Calculated properties

According to r2SCAN meta-GGA, TiVGe₂Si₂ (#22) has a DOS within ~0.4 eV of E_F of 0.354 states/eV per atom. Measurements on Ge (Fd-3m) find a surface energy of 1.06 J/m² ({111} implied). At the DFT-LDA level, a (001) slab of simple cubic germanium (8.1 Å thick layer) shows a γ_surf of 0.64 J m-2. According to DFT-LDA, a (110) slab of L10 AuCu (4.0 Å thick layer) (remark: doubtful: it includes the strain energy of another functional's geometry) has a γ_surf of 1.59 J m-2. According to DFT (PBEsol), Au₂PdSn₃ (#164) has a unit-cell parameter a of 4.207 Å and a lattice parameter c of 16.75 Å. According to DFT (PBEsol), the (11-20) surface of MgRuN2 (R3m) (4.9 Å film) has a DOS within ~0.2 eV of E_F of 0.764 states/eV per atom. According to r2SCAN+rVV10, silver at the cadmium position in H₂CdO₂ (#164) (dopant: Ag, 25%) has a total spin magnetic moment of the cell of 1 μB and a largest on-site spin moment of 0.488 μB. According to PBE+D3(BJ), TiSnS₄ (#156) has a unit-cell parameter a of 3.534 Å and a lattice parameter c of 11.46 Å. Experimentally, bulk CdS (wurtzite, zincblende) has a band gap of 2.42 eV (300 K, direct). According to LAK, a (001) slab of B1 cadmium sulfide (13.6 Å thick layer) has a calculated E_gap of 0.85 eV. According to GFN1-xTB (tight binding), neutral antisite niobium on the tungsten sublattice (site 3 of 3) in NbW₃S₈ (#25) (calculated in a cell of 24 atoms) has a DOS within ~0.4 eV of E_F of 0.480 states/eV per atom. At the PBE+D3(BJ) level, selenium at the arsenic position (site 3 of 5) in ordered In₀.₈Ga₀.₂As (#160) (1 out of 20) (remark: doubtful: it includes the strain energy of another functional's geometry) shows an energy of substitution of -0.14 eV. According to DFT (PBEsol), nitrogen at the oxygen position (site 1 of 3) in ordered Ge₀.₂₅Si₀.₇₅O₂ (#12) (dopant: N, 4.17%) has a unit-cell parameter a of 8.509 Å, a b-axis length of 5.479 Å, a lattice parameter c of 4.266 Å, a ⟨d⟩ from the doped site to its 3 NNs of 1.827 Å and a ΔV/V (per-atom volumes) of 0.598 %. At the AM05 level, a neutral Cs vacancy in CsO2 (I4/mmm) (under -2% of biaxial strain in the (001) plane, 24-atom cell) shows a DOS within ~0.4 eV of E_F of 1.534 states/eV per atom. According to PBE+D3(BJ), Bi2Sb2Se3S3 (Cm) has a density of 6.316 g/cc, an average nearest-neighbor distance of 2.739 Å, a unit-cell parameter a of 18.86 Å, a b-axis length of 4.009 Å, a lattice parameter c of 6.963 Å and an angle between the a and c axes of the conventional cell of 96.68 deg. At the DFT (PBE) level, a neutral N vacancy in NbWCN (Pmm2) (32-atom cell, from the pure elements) shows a defect formation enthalpy ΔH_f of 3.76 eV. At the r2SCAN+D3(BJ) level, a sheet of ZrSn₂S₆ (#12) (N = 2 layers) shows a CBM depth below vacuum of 5.65 eV. According to DFT-LDA, a (101) slab of yttrium oxychloride (YOCl) (#129) (6.6 Å thick layer) has a CBM depth below vacuum of 2.40 eV. At the HSE06@PBE level, a (010) slab of Cd₃SeTe₂ (#44) (6.9 Å thick layer) shows a calculated E_gap of 2.16 eV. At the DFT (PBEsol) level, WSiC₂ (#156) shows a DOS within ~0.4 eV of E_F of 0.329 states/eV per atom. At the DFT (PBE) level, the (010) surface of Ga2Al2N3As (Cm) (8.4 Å film) shows a CBM depth below vacuum of 3.93 eV. According to PBE+U, a (010) slab of ScCu₃In₂O₆ (#12) (14.8 Å thick layer) (remark: doubtful: it includes the strain energy of another functional's geometry) has a γ_surf of 0.95 J m-2. According to PBE+D3(BJ), NbW₂MoS₈ (#8) has a formation energy from the elements of -1.01 eV/atom. According to DFT (PBEsol), AlPb₃ (#221) has a cell volume per atom of 27.6 Å³ per atom. Experiment gives bulk PbFCl (P4/nmm) an optical gap of 4.59 eV (single crystal, transmission edge). According to DFT (PBEsol), a (100) slab of matlockite (PbFCl) (6.1 Å thick layer) has a calculated E_gap of 3.23 eV. According to PBE+D3(BJ), a (112̄0) slab of CuPt-ordered Ga₀.₅Al₀.₅As (#160) (10.1 Å thick layer) has a calculated direct band gap of 1.216 eV. According to r2SCAN meta-GGA, hafnium at the tungsten position in WGeSi (#107) (1 out of 9) has a DOS within ~0.4 eV of E_F of 0.215 states/eV per atom. At the WC level, a neutral O interstitial in Pt5InP (P4/mmm) (28-atom cell, from the pure elements) (remark: doubtful: it includes the strain energy of another functional's geometry) shows a defect formation enthalpy ΔH_f of 1.70 eV. According to r2SCAN meta-GGA, a (100) slab of PtNiGe (#59) (4.2 Å thick layer) (remark: doubtful: it includes the strain energy of another functional's geometry) has a γ_surf of 1.37 J m-2. At the rev-vdW-DF2 level, Sn3SSe5 (P31m) shows a cell volume per atom of 25.7 Å³ per atom. At the DFT-LDA level, a (111) slab of antifluorite sodium oxide (12.8 Å thick layer) shows a CBM depth below vacuum of 1.72 eV. According to DFT (PBEsol), a (010) slab of disilicon dinitride oxide (Si₂N₂O) (#36) (11.1 Å thick layer) (remark: doubtful: it includes the strain energy of another functional's geometry) has a γ_surf of 2.17 J m-2. At the MACE-MPA-0 (machine-learned potential) level, AgCuAl₂ (#160) shows a formation energy from the elements of -0.02 eV/atom. At the DFT (PBE) level, Li₃Ag₃Sn₂ (#47) shows a DOS within ~0.4 eV of E_F of 0.310 states/eV per atom.